Formula & Space group & Case & Theory & Remark & Result & measured \\
\hline
CdMgS$_{2}$ & #31 & +1.2% axial strain in the [001] direction & r2SCAN+D3(BJ)-ATM & without LO-TO splitting & ω$_{max}$(Γ) 358 cm⁻¹ & - \\
RhSn & #194 & - & WC & - & density of electronic states g(E) within roughly 0.2 eV on either side of the Fermi level 0.373 states/eV per atom & - \\
MgPb$_{3}$SnS$_{5}$ & #160 & uniaxial [0001] strain of -3.6%, laterally clamped & DFT-LDA & - & theoretical electronic band gap 0.0 eV & - \\
Cd3Hg2Zn3S8 & P3m1 & at 3 GPa & RS-DDH & - & theoretical electronic band gap 1.8 eV & - \\
BaZnO$_{2}$ & #152 & -3% axial strain in the [1-100] direction & r2SCAN+rVV10 & - & theoretical lowest direct band-gap energy E$_{dir}$ 2.757 eV & - \\
SrMgPd$_{2}$ & #166 & - & BLYP & - & atomic volume 25 Å³ per atom & - \\
SrV$_{2}$O$_{6}$ & #12 & biaxial ε$_{∥}$ = +2.4%, (010) plane & r2SCAN meta-GGA & - & theoretical electronic band gap 3.0 eV & - \\
hexagonal ZnTiO$_{3}$ & - & - & LDA+U & - & atomic volume 10 Å³ per atom & - \\
Si$_{4}$GeSn$_{3}$ & #8 & uniaxial [100] strain of -3%, laterally clamped & r2SCAN meta-GGA & doubtful: the gap is so narrow that the bands may be crossed or inverted & theoretical electronic band gap 0.1 eV & - \\
V$_{2}$GaC MAX phase & - & +2.4% axial strain in the [11-20] direction & r2SCAN meta-GGA & - & cell length c 12.68 Å; crystallographic density D$_{x}$ 6.387 g/cm³; mean NN distance 2.175 Å; shortest V–X distance (X in the first shell) 2.004 Å; longest center-to-vertex distance in the V coordination polyhedron 2.025 Å; mean transverse normal strain -0.529 % & unstrained V2GaC (MAX phase, P63/mmc): a = 2.93, c = 12.84 Å; unstrained V2GaC (P63/mmc): density 6.39 g/cm³ (theoretical density from lattice parameters) \\
Zr$_{2}$Si$_{3}$C$_{4}$Ge & #160 & external pressure of 6 GPa & r2SCAN meta-GGA & without LO-TO splitting & ω$_{max}$(Γ) 843 cm⁻¹ & - \\
kesterite Cu$_{2}$ZnSnSe$_{4}$ & - & biaxial ε$_{∥}$ = +0.5%, (100) plane & r2SCAN meta-GGA & - & atomic volume 23 Å³ per atom & unstrained Cu2ZnSnSe4 (I-42m): volume 22.93 Å³/atom (diffraction) \\
LaInCN2O2 & P3m1 & on the lattice of LaYCN2O2 & r2SCAN+rVV10 & - & theoretical lowest direct band-gap energy E$_{dir}$ 2.640 eV & - \\
YCo3B2 & P6/mmm & - & r2SCAN meta-GGA & - & basal-plane ρ$_{e}$-ph at 300 K 58.81 uOhm cm; 300 K lattice-scattering resistivity along c 6.973 uOhm cm; λ$_{e}$-ph 0.323; electronic mean free path ℓ at 300 K 6.696 nm & - \\
MgZrIrTl & F-43m & - & HSE06 hybrid DFT & - & atomic volume 18 Å³ per atom & - \\
HgZnSeTe & #24 & external pressure of 8 GPa & PET-OMAD-S (machine-learned potential) & - & atomic volume 25 Å³ per atom & - \\